tetragonal scandium indium nitride (ScInN<sub>2</sub>) (space group P4/mmm), biaxial ε<sub>∥</sub> = -2%, (001) plane by r²SCAN => average volume per atom 11.8 Å³ per atom
SnCN2 (space group R-3m) by LDA => average volume per atom 15.3 Å³ per atom
B1 lithium fluoride by rSCAN => average volume per atom 8.1 Å³ per atom [experimental value: volume = 8.17 Å³/atom (diffraction)]
FeAg (space group P4/mmm) by EAM (force field) => average volume per atom 15.0 Å³ per atom
antifluorite potassium telluride by r²SCAN => average volume per atom 45.7 Å³ per atom [experimental value: volume = 45.15 Å³/atom (diffraction)]
gamma-MoC (space group P-6m2), -1.5% uniaxial strain along [11-20] by GGA-PBEsol => average volume per atom 10.1 Å³ per atom
tetragonal scandium gallium nitride (ScGaN<sub>2</sub>) (space group P-4m2) by GGA-PBE => average volume per atom 13.2 Å³ per atom
B1 lithium chloride by GGA-PBEsol => average volume per atom 16.2 Å³ per atom [experimental value: volume = 17.00 Å³/atom (diffraction)]
tetragonal SrC2 (space group I4/mmm) by r²SCAN => average volume per atom 19.1 Å³ per atom [experimental value: volume = 19.09 Å³/atom (diffraction)]
tetragonal HfRhCoAl intermetallic (space group P4mm) by GGA-PBE => average volume per atom 14.6 Å³ per atom
trigonal rubidium palladium carbide (Rb<sub>2</sub>PdC<sub>2</sub>) (space group P-3m1) by GGA-PBEsol => average volume per atom 25.8 Å³ per atom [experimental value: volume = 26.30 Å³/atom (diffraction)]
rock-salt TiC (space group Fm-3m), -1.6% biaxial strain in the (001) plane by r²SCAN => average volume per atom 9.9 Å³ per atom [experimental value: unstrained TiC (Fm-3m): volume = 10.13 Å³/atom (diffraction)]
BaGaSnH (space group P3m1) by GGA-PBEsol => average volume per atom 23.3 Å³ per atom
silver indium telluride chalcopyrite by LDA => average volume per atom 31.6 Å³ per atom [experimental value: volume = 33.02 Å³/atom (diffraction)]
rhombohedral sodium thallium sulfide (NaTlS<sub>2</sub>) (space group R-3m) by r²SCAN => average volume per atom 22.2 Å³ per atom
zinc-blende lithium bromide by GGA-PBE => average volume per atom 25.6 Å³ per atom [experimental value: LiBr (Fm-3m): volume = 20.81 Å³/atom (diffraction)]